Measurements on NiO (Fm-3m) find a volume of 9.12 Å³/atom (diffraction).
Task: estimate the SCAN result for rocksalt nickelous oxide (remark: doubtful).
Answer: volume 9 Å3/atom

Q: What does rev-vdW-DF2 give for hexagonal Mo$_2$SeTe$_3$ (P-6m2, no. 187) (P3m1 ordering, 15% unlike pairs)?
A: The volume is 24 Å3/atom.